HSE06 run on Hg11Ga4P4Cl16 (C2/m) finished: theoretical lowest direct bandgap = 3.04 eV
HSE06 run on RbTaS3 (Pna21) finished: theoretical lowest direct bandgap = 0.94 eV
r²SCAN run on Ag2BiO3 (Pnn2) finished: theoretical lowest direct bandgap = 0.97 eV; vs experiment: band gap 1.25 eV (orthorhombic Pnn2, ceramic, spectroscopic ellipsometry)
r2SCAN+rVV10 run on MnWCl7 (P1) finished: theoretical lowest direct bandgap = 0.44 eV
HSE06 run on SrBeF4 (I41/amd) finished: theoretical lowest direct bandgap = 9.86 eV
HSE06 run on MgWO4 (F-43m) finished: theoretical lowest direct bandgap = 6.64 eV; vs experiment: MgWO4 (wolframite, P2/c): band gap 4.06 eV (direct, optical absorption)
HSE06 run on CdZn4Te5 (R3m) finished: theoretical lowest direct bandgap = 1.85 eV
PBE run on AgCl3 (C2) finished: theoretical lowest direct bandgap = 1.07 eV
HSE06 run on Ba2PbHfO6 (R32) finished: theoretical lowest direct bandgap = 2.72 eV, D_calc = 8.38 g/cm³, decomposition energy ΔEd (compound minus competing phases) = 0 meV atom⁻¹
HSEsol run on MgAl2S4 (I-4) finished: theoretical lowest direct bandgap = 4.36 eV, D_calc = 2.25 g/cm³, decomposition energy ΔEd (compound minus competing phases) = 37 meV atom⁻¹; vs experiment: MgAl2S4 (Pnma): band gap 4.33 eV (single crystal, 13 K, optical absorption)
HSE06 run on Tb3HO4 (P-6m2) (remark: 4f levels left out) finished: theoretical lowest direct bandgap = 4.82 eV
HSE06 run on LuCuZn3Te5 (P3m1) finished: theoretical lowest direct bandgap = 1.92 eV
r2SCANh run on Hg3(BO3)2 (R-3c) finished: theoretical lowest direct bandgap = 3.97 eV, D_calc = 7.82 g/cm³
r2SCAN+D4 run on (S2F3)(AsF6) (P1) finished: theoretical lowest direct bandgap = 3.56 eV
r²SCAN run on LiMnO2 (Pmmn) finished: theoretical lowest direct bandgap = 1.71 eV
HSE06 run on AcCoO3 (Imma) finished: theoretical lowest direct bandgap = 2.31 eV, D_calc = 9.39 g/cm³
PBE run on Na2PtC2 (P-3m1) finished: theoretical lowest direct bandgap = 0.38 eV
HSE06 run on CaLu2O4 (Cmcm) finished: theoretical lowest direct bandgap = 5.00 eV, D_calc = 8.01 g/cm³; vs experiment: CaLu2O4 (CaFe2O4 type, Pnma): density 8.09 g/cm³ (single crystal, X-ray diffraction)
r²SCAN run on CsTl2F3 (P31) finished: theoretical lowest direct bandgap = 3.73 eV
HSE06 run on BiCl3 (P63/m) finished: theoretical lowest direct bandgap = 4.26 eV
HSE06 run on Cs2HgTe4 (I-42d) finished: theoretical lowest direct bandgap = 1.63 eV
HSE06 run on NaSnCl3 (R3m) finished: theoretical lowest direct bandgap = 5.09 eV
HSE06 run on IO3 (P-1) finished: theoretical lowest direct bandgap = 3.50 eV
r2SCAN+U run on CoSbF6 (P2) finished: theoretical lowest direct bandgap = 2.31 eV